{"compound": "MgZn₇O₈", "space_group": "Cm, No. 8", "method": "r²SCAN", "incompressibility [GPa]": 147}
{"compound": "Al₁₂O₁₇", "space_group": "Cmcm, No. 63", "method": "DD-r2SCANH", "energy by which the lowest direct gap exceeds the band gap with the DD-r2SCANH functional [eV]": 0.13}
{"compound": "Be2B2O5", "space_group": "C2/c", "method": "a learned potential, on slabs that it relaxed and DFT didn't", "area-weighted surface energy of the Wulff shape (MLIP-relaxed slabs, no DFT relaxation) [J/m2]": 0.65, "percentage area of the dominant form in the equilibrium habit, from slabs optimised with a machine-learned interatomic potential and not DFT [%]": 53, "flatness of the Wulff construction from slabs optimized with a machine-learned interatomic potential and not with DFT": 2.21, "elongation of the Wulff construction from slabs optimized with a machine learning interatomic potential but not with DFT": 1.21, "sphericity Ψ of the Wulff construction from slabs optimized with a machine-learned interatomic potential and not with DFT": 0.77}
{"compound": "Rb₂Zn₁₃Se₁₄", "space_group": "P4̄m2, No. 115", "method": "r2SCAN+rVV10", "calculated bandgap energy [eV]": 1.64}
{"compound": "Ag2MgCdI6", "space_group": "R3", "method": "HSE06", "heat of formation [eV per atom]": -0.72}
{"compound": "AuAl₇W₁₂O₄₈", "space_group": "P1, No. 1", "method": "r²SCAN", "calculated bandgap energy [eV]": 1.85}
{"compound": "Sm2ReBC", "space_group": "Pnma", "system": "(101) surface", "method": "r²SCAN", "workfunction [eV]": 3.10}
{"compound": "IrPd21Ge8Te6", "space_group": "Cm", "method": "r²SCAN", "density [g/cm³]": 9.94, "formation energy ΔEcp relative to the most competing phases [meV atom⁻¹]": 52, "cohesive energy [eV per atom]": 4.25, "Fermi-level density of states [per eV per atom]": 0.29}
{"compound": "Cu6SbAs", "space_group": "I213", "method": "r²SCAN", "density [g/cm³]": 8.21, "formation energy ΔEcp relative to the most competing phases [meV atom⁻¹]": 54, "cohesive energy [eV per atom]": 3.54, "Fermi-level density of states [per eV per atom]": 0.21}
{"compound": "B1 titanium monocarbide", "method": "r2SCAN, for its lowest face", "E_surf [J/m2]": 1.78, "work function [eV]": 4.61, "expt.": "work function = 3.5 eV"}
{"compound": "RaSe3S4", "space_group": "P3", "method": "r2SCAN+rVV10", "volume per atom [A^3/atom]": 28.8}
{"compound": "Mn₂Rh₃Sb", "space_group": "P3̄m1, No. 164", "system": "(101̄4)-oriented surface", "method": "r²SCAN", "surface energy γ [J/m2]": 1.54}
{"compound": "Cu₆PtO₈", "space_group": "Immm, No. 71", "system": "(011)-oriented surface", "method": "RPBE", "remark": "relaxed again to a volume 9% larger than its try's", "energy of adsorption of H₂O (GGA-RPBE) [eV]": -0.63, "energy of adsorption of NH₃ (GGA-RPBE) [eV]": -0.89, "H₂O adsorption energy minus NH₃ adsorption energy using the RPBE functional [eV]": 0.26}
{"compound": "Mn₂FeNi₄Cd₄", "space_group": "P4/mmm, No. 123", "method": "r²SCAN", "incompressibility [GPa]": 63}
{"compound": "Y2Hf3Te2", "space_group": "I4/mmm", "method": "r²SCAN", "net spin moment [μ_B/atom]": 0.00}
{"compound": "Cs₄Hg₂Br₃", "space_group": "P4/mmm, No. 123", "method": "r2SCAN+rVV10", "G [GPa]": 9, "modulus of elasticity [GPa]": 23}
{"compound": "MoSb₂Te", "space_group": "P1̄, No. 2", "system": "(101)-oriented surface", "method": "r²SCAN", "surface energy γ [J/m2]": 0.42}
{"compound": "GdAg₂₄InAl₆F₄₈", "space_group": "P1, No. 1", "method": "r²SCAN", "calculated bandgap energy [eV]": 1.40}
{"compound": "V₁₃S₁₆", "space_group": "P1̄, No. 2", "method": "r²SCAN", "heat of formation [eV per atom]": -1.30}
{"compound": "Ga₇RhTi₈O₂₈", "space_group": "P1, No. 1", "method": "r²SCAN", "density [g/cm³]": 4.36, "formation energy ΔEcp relative to the most competing phases [meV atom⁻¹]": 116, "cohesive energy [eV per atom]": 5.81}
{"compound": "Ba₂Sr₂SnTe₅", "space_group": "C2, No. 5", "method": "HSE06", "calculated bandgap energy [eV]": 2.31}
{"compound": "ReSbSiO₈", "space_group": "C222₁, No. 20", "system": "(010)-oriented surface", "method": "r2SCAN+rVV10", "ionisation potential from a semi-local functional [eV]": 8.33, "electron affinity χ from a semilocal functional [eV]": 5.40}
{"compound": "SrBiO₃", "space_group": "C2/m, No. 12", "method": "r²SCAN", "volume per atom [A^3/atom]": 15.6, "expt.": "SrBiO3 (P21/c): volume = 15.38 Å³/atom (diffraction)"}
{"compound": "ScP₂O₂N₃", "space_group": "P2₁/c, No. 14", "system": "(102̄)-oriented surface", "method": "r²SCAN", "surface energy γ [J/m2]": 1.45}